Simulation summary

tetragonal AlB2P2As in I-4m2, +1.5% uniaxial strain along [001] by r²SCAN+D4 → volume 15.1 Å³ per atom
rock-salt yttrium monosulfide in Fm-3m, at 0.5 GPa by GGA-PBE → volume 21.0 Å³ per atom [lab value: YS (Fm-3m) at ambient pressure: volume = 20.65 Å³/atom (diffraction)]
8H-silicon carbide in P6_3mc, started as P63mc (form 1) by LDA → volume 10.2 Å³ per atom [lab value: volume = 10.34 Å³/atom (8-layer polytype, diffraction)]
antifluorite K2Se in Fm-3m, at 1 GPa by GGA-PBEsol → volume 34.8 Å³ per atom [lab value: K2Se (Fm-3m) at ambient pressure: volume = 37.69 Å³/atom (diffraction)]
rhombohedral SnPtO2 in R-3m by GGA-PBEsol → volume 14.5 Å³ per atom
MAX-phase Ti2CGe, +1.5% uniaxial strain along [0001] by LDA → volume 12.8 Å³ per atom
γ-CuTi by MACE-MPA-0 (machine-learned potential) → volume 14.4 Å³ per atom [lab value: volume = 14.22 Å³/atom (diffraction)]
epsilon-titanium hydride by PET-OMAD-S (machine-learned potential) → volume 7.0 Å³ per atom [lab value: volume = 7.25 Å³/atom (diffraction)]